DFT results

r²SCAN+rVV10 predicts that ZrSn2S4 (Pbam) has a calculated bandgap of 0.62 eV.

HSE06 gives Cu2ZnGeSe2S2 (Pmn21) a calculated bandgap of 1.46 eV. In the lab, Cu2ZnGeSe2S2 (alloy, I-4) shows a band gap of 1.69 eV (film, external quantum efficiency edge).

DD-r²SCANH predicts that Ti3O3N2 (Cmcm) has a calculated bandgap of 2.79 eV.

HSE06+D3 gives InAsSe3 (R3m) a calculated bandgap of 0.93 eV.